[DFT (PBE)] AgF in No. 225, in the NaF lattice: mean magnitude of the group velocity on the Fermi surface = 2.242 10⁵ m/s
[DFT-LDA] SnSi3 in R-3m, on the lattice of GeSi3: average nearest-neighbor distance = 2.327 Å, average Sn-site bond length (4 nearest neighbors) = 2.480 Å
[DFT (PBE)] TiTaAg2 in No. 123: intraband plasma frequency ω_p (E ∥ c) = 4.072 eV, bulk resistivity × MFP, directional mean = 7.940 10⁻¹⁶ Ω m², resistivity–mean free path product in the basal plane = 6.301 10⁻¹⁶ Ω m², out-of-plane (c-axis) ρλ product = 16.55 10⁻¹⁶ Ω m²
[PET-OMAD-S (machine-learned potential)] In2BAlN4 in No. 6: cell volume per atom = 12 Å³ per atom
[MACE-MPA-0+D3(BJ) (machine-learned potential)] ScCu2InO4 in No. 164, +1% uniaxial deformation along [1-100]: cell volume per atom = 13 Å³ per atom
[DFT (PBE)] BaMnSb2 in I4/mmm, +1.8% shear strain between [110] and [001] (remark: not the ground state): mean density of states in a window of roughly ±0.2 eV centred on E_F = 0.816 states/eV per atom, degree of spin polarisation around E_F = -16.87 %, maximum local spin moment = 3.757 μ_B, E_strained − E_unstrained = 0.728 meV/atom, σ_shear = 0.418 GPa [experiment: BaMnSb2 (I4/mmm): ordered moment = 3.95 μB (for Mn, at 4 K, by neutron diffraction, on a single crystal)]
[DFT (PBEsol)] ScNbO4 in No. 65: harmonic average of the effective mass of holes over crystal directions = 2.062 m_0
[DFT (r2SCAN)] ordered Nb0.5Ta0.5W in No. 10, under biaxial strain of -2.4% in the (001) plane: mean density of states in a window of roughly ±0.2 eV centred on E_F = 0.646 states/eV per atom, mean magnitude of the group velocity on the Fermi surface = 6.167 10⁵ m/s, average in-plane stress (tensile positive) = -7.006 GPa